First-principles data

## CSe₂ in P4₂/mnm, at 3 GPa
LDA results
average volume per atom: 22 Å3/atom

## Ti3Ir in Fm-3m
r²SCAN results
remark: not the ground state
average volume per atom: 16 Å3/atom
experiment: Ti3Ir (Pm-3n): volume 15.64 Å³/atom (diffraction)

## Mo₃Co₃Cu in R3m, at 12 GPa
SevenNet-0 (machine-learned potential) results
average volume per atom: 13 Å3/atom

## TaWCr₂C₄ in C2/m
PET-OMat-S (machine-learned potential) results
average volume per atom: 10 Å3/atom

## TaRhCoZn in F4̄3m
PET-OMat-S (machine-learned potential) results
average volume per atom: 14 Å3/atom

## ScAgZnAl in F4̄3m
LDA results
average volume per atom: 16 Å3/atom

## Lu₆ZnIn₂ in P6̄2m
PET-OMat-S (machine-learned potential) results
average volume per atom: 26 Å3/atom

## HfZrTaNbSn2 in Aem2
r2SCAN+SOC results
average volume per atom: 21 Å3/atom

## Mn₂NiMoO₆ in R3, at 2 GPa
PBEsol results
remark: doubtful
average volume per atom: 10 Å3/atom

## Mg2Sc2Li in I4/mmm, +1% biaxial strain in the (100) plane
PBEsol results
average volume per atom: 22 Å3/atom

## C6H12N2PdS4 in P-1, at 1.5 GPa
HSE06+D3 results
average volume per atom: 10 Å3/atom

## MnRh₂S₄ in Fd3̄m
PET-OMat-S (machine-learned potential) results
average volume per atom: 18 Å3/atom

## TaNb₂VN₄ in Pmm2, at 3 GPa
PBEsol results
average volume per atom: 10 Å3/atom

## Fe₃Sn in Pm3̄n
PBEsol results
average volume per atom: 13 Å3/atom
experiment: Fe3Sn (P63/mmc): volume 13.98 Å³/atom (diffraction)

## Sr₂In₆Cd in P3̄m1
r²SCAN results
average volume per atom: 28 Å3/atom

## GeSeTe in Immm
r2SCAN+D3(BJ) results
average volume per atom: 30 Å3/atom

## Ir₂AgPt₃Ni₂Al₈ in Amm2
r²SCAN results
average volume per atom: 14 Å3/atom

## NbVO5 in Cc, +3% uniaxial strain along [010]
PBEsol results
average volume per atom: 11 Å3/atom

## TaAg₈ in I4/mmm
MACE-MPA-0 (machine-learned potential) results
average volume per atom: 18 Å3/atom

## Co₄PtAl₃ in P4mm
PBEsol results
average volume per atom: 12 Å3/atom

## HfTa₂TiO₈ in P2/m, at 7.5 GPa
r²SCAN results
average volume per atom: 11 Å3/atom

## AgCuIn in P6̄m2
PET-OMat-S (machine-learned potential) results
average volume per atom: 18 Å3/atom

## Mg2MnCdSeTe3 in Pm
PBEsol results
remark: not the ground state
average volume per atom: 31 Å3/atom

## ordered PtSe₁.₈Te₀.₂ in Cm, -2.4% uniaxial strain along [001]
rev-vdW-DF2 results
average volume per atom: 21 Å3/atom

## C₇H₆ClNO₂ in P1̄, at 4.5 GPa
rVV10 results
average volume per atom: 9 Å3/atom
experiment: C7H6ClNO2 (P-1) at ambient pressure: volume 10.99 Å³/atom (293 K, diffraction)

## CuGa₄MnSe₈ in R3m, +3% biaxial strain in the (0001) plane
r²SCAN results
average volume per atom: 22 Å3/atom

## AgAu4Sn in F-43m
r²SCAN results
average volume per atom: 20 Å3/atom

## ordered Hf₀.₅Ti₀.₅Cl₃ in Fm3̄m
SevenNet-l3i5 (machine-learned potential) results
average volume per atom: 30 Å3/atom

## C₃H₃IO₂ in Cmce, at 2 GPa
HSE06+D3(BJ) results
average volume per atom: 12 Å3/atom
experiment: C3H3IO2 (Cmce) at ambient pressure: volume 13.97 Å³/atom (213 K, diffraction)

## Be₂HgZn₂Se₅ in R3m, -0.75% uniaxial strain along [11-20]
PBEsol results
average volume per atom: 21 Å3/atom

## LaAu₂GaO₄ in C2/m
HSE06 results
average volume per atom: 16 Å3/atom

## chalcopyrite MgGeP₂, +3% biaxial strain in the (001) plane
PBEsol results
average volume per atom: 22 Å3/atom